When Ag4Hg2Si2Te5Se3 (space group P1) is calculated with DFT-LDA, the volume is 27.7 Å³ per atom.

When AlB2-type CrB2 (applied [1-100]–[11-20] shear of +2.25%) is calculated with HISS, the electronic density of states near the Fermi level (within about 0.2 eV) is 0.161 states/eV per atom, the degree of spin polarisation around EF is 3.05 %, the maximum atom-resolved spin moment is 2.555 μ_B, the energy relative to the unstrained structure is 3.710 meV atom⁻¹ and the τ is 6.638 GPa. Measurements on unstrained CrB2 (hexagonal C32 (AlB2-type), P6/mmm) find an ordered moment of 0.5 μB (single crystal, for Cr, neutron scattering).

When rhombohedral HgGeF6 (space group #148) is calculated with DFT-LDA, the volume is 12.2 Å³ per atom.

We ran r2SCAN meta-GGA on rock-salt GaN (space group #225) (-3% biaxial strain parallel to (111)) (remark: without LO-TO splitting) and found that its highest Γ-point phonon frequency is 322 cm^-1. As measured, unstrained GaN (F-43m) has a highest zone-centre phonon of 552 cm⁻¹.

When monoclinic ordered Cd0.25Hg0.25Zn0.5Te (space group #8) (+2% uniaxial deformation along [100]) is calculated with Stillinger-Weber (force field) (remark: without LO-TO splitting), the highest Γ-point phonon frequency is 265 cm^-1.

We ran DFT (PBEsol) on tetragonal Mg3Cd2ZnSe6 (space group #115) and found that its average electron effective mass is 0.13 m₀.

We ran MACE-MPA-0 (machine-learned potential) on FeCo (space group Amm2) (remark: without LO-TO splitting) and found that its highest Γ-point phonon frequency is 215 cm^-1.

When Nb3W5 (space group P4/mmm) is calculated with r2SCAN meta-GGA, the resistivity ρ at 300 K is 5.8 micro-ohm cm.

We ran r2SCAN meta-GGA on rhombohedral LaNiZnAl (space group #160) and found that its phonon resistivity ρph perpendicular to c at T = 300 K is 50.15 micro-ohm cm, its c-axis electron-phonon resistivity at 300 K is 158.0 micro-ohm cm, its λep is 1.072 and its electron MFP at 300 K is 3.328 nm.

We ran r²SCANh on tetragonal ordered AlP0.25As0.5Sb0.25 (space group #82) and found that its volume is 23.6 Å³ per atom.

When GeSe2 (space group I-42d) is calculated with DFT-LDA, the calculated band gap is 1.53 eV. Measurements on GeSe2 (amorphous) find an optical gap of 2.18 eV (298 K, Tauc gap).

We ran r2SCAN meta-GGA on monoclinic GaNbO4 (space group #12) (-0.75% biaxial strain parallel to (001)) (remark: without LO-TO splitting) and found that its highest Γ-point phonon frequency is 921 cm^-1.

We ran HSE06 hybrid DFT on monoclinic Mg2SnS3O (space group #8) (applied [001]–[010] shear of +3.6%) and found that its frequency of the lowest Γ-point optical mode (negative values denote imaginary frequencies) is 84.74 cm^-1.

When tetragonal TiGeO4 (space group #119) (-3.6% biaxial strain parallel to (110)) is calculated with HSE06 hybrid DFT, the calculated smallest direct gap is 4.237 eV, the energy relative to the unstrained structure is 26.24 meV atom⁻¹ and the average of the two in-plane principal stresses (tension taken as positive) is -10.93 GPa.

When orthorhombic BiSbS2F2 (space group #31) is calculated with DFT-LDA (remark: doubtful: the cell and its end members may not have kept one structure), the ΔE_mix vs. Pnma BiSF and Pnma SbSF is 2.842 meV atom⁻¹.

When cubic ordered W0.375Mo0.625 (space group #229) is calculated with vdW-DF3-opt1 (remark: doubtful: it includes the strain energy of another functional's geometry), the heat of formation is -0.01 eV/atom.